- Cu2CdGeSe3Te (Cm), +1% uniaxial strain along [010], other dimensions held: r2SCAN average distance from each atom to its closest neighbor 2.472 Å, shortest center-to-vertex distance in the Se coordination polyhedron 2.418 Å, distance from Se to its farthest first-shell neighbor 2.698 Å
- VMnAl2 (F-43m): LDA E_f -0.3 eV atom⁻¹
- epsilon-diindium trisulfide, -3% (11-20) biaxial strain: PBEsol+D3 calculated Eg^dir 0.679 eV; vs experiment: unstrained In2S3 (β, tetragonal, spinel type, I41/amd): smallest direct gap = 2.03 eV
- IrPtSn4 (P4/mmm), +1.6% biaxial strain in the (001) plane: PBEsol lowest q = 0 optical phonon frequency ν_opt (minus sign if imaginary) 82.78 1/cm
- AlNiCo2 (P4/mmm), at 12 gigapascals: r2SCAN lowest q = 0 optical phonon frequency ν_opt (minus sign if imaginary) 202.8 1/cm
- FeS (iron monosulfide) (P6_3/mmc): HSE06 lowest q = 0 optical phonon frequency ν_opt (minus sign if imaginary) 162.6 1/cm
- RhY2Ge (Amm2): r2SCAN calculated band gap 0.0 eV
- Sr2AsBr (R-3m): mBEEF E_f -1.8 eV atom⁻¹
- orthorhombic tridymite (silicon(IV) oxide) (C222_1), biaxially strained by +1% in the (001) plane, cell otherwise fixed: DD-RSH-CAM calculated Eg^dir 11.00 eV; vs experiment: unstrained SiO2 (P42/mnm): optical gap = 8.75 eV (single crystal, 290 K, optical absorption threshold)
- CaGa2O4 (P21/m): PBEsol (remark: without LO-TO splitting) highest Γ-point phonon frequency 648 1/cm
- PtTiSnSe6 (R3): r2SCAN+D3(BJ) maximum phonon frequency at Γ (simulation cell) 248.6 1/cm
- 211 MAX phase AlTa2C, -2% (11-20) biaxial strain: r2SCAN V/N 14 Å³/atom
- BiCr2AgBr8 (I422): PBEsol (remark: not the ground state; doubtful) direction-averaged hole mass mh (harmonic mean) 5.939 mₑ
- TiCoGe (P-62m): WC magnetization M 0.1 μ_B/atom
- ZrTe2 (zirconium(IV) telluride) (R-3m): HSEsol+SOC density of states within about 0.2 eV of the Fermi energy 0.183 states/eV per atom, avg. Fermi velocity vF 4.847 10⁵ m/s
- Mo4NbZr (P-3m1): HSE06 C33 231.4 GPa, C44 90.50 GPa, Hill-averaged Poisson ratio 0.348, longitudinal wave velocity of the polycrystalline aggregate 5.752 km/s, shear sound speed (polycrystalline) 2.776 km/s, Debye temperature (elastic) 364.1 K
- Al4AsSb3 (Amm2): LDA direction-averaged hole mass mh (harmonic mean) 0.175 mₑ
- PbSrLi2As2 (P-3m1): SevenNet-l3i5 (machine-learned potential) C44 24.29 GPa, Hill-averaged Poisson ratio 0.272, longitudinal wave velocity of the polycrystalline aggregate 3.586 km/s, shear sound speed (polycrystalline) 2.009 km/s, Debye temperature (elastic) 234.3 K
- SbSeBr (antimony selenide bromide) (P6_3mc): HSE06+D3(BJ) calculated band gap 1.3 eV; vs experiment: SbSeBr (SbSI type, Pnma): band gap = 1.84 eV
- AgY2NaSe4 (P2/m): HSE06 (remark: without LO-TO splitting) highest Γ-point phonon frequency 219 1/cm
- Hf2TiGeO8 (C222): SCAN+rVV10 V/N 12 Å³/atom
- AlAuS2 (C2/c), -0.75% (001) biaxial strain: PBEsol E_strained − E_unstrained 0.795 meV/atom, average in-plane stress (σxx + σyy)/2 (tensile > 0) -0.914 GPa
- Ca2HgO3 (R-3m): PBEsol εs 10
- PtIrNiMn (Pmmm): r2SCAN+rVV10 density of states within about 0.2 eV of the Fermi energy 0.885 states/eV per atom, avg. Fermi velocity vF 3.367 10⁵ m/s, spin polarization ratio near the Fermi energy 36.29 %, largest single-site spin moment (m_max) 3.589 μB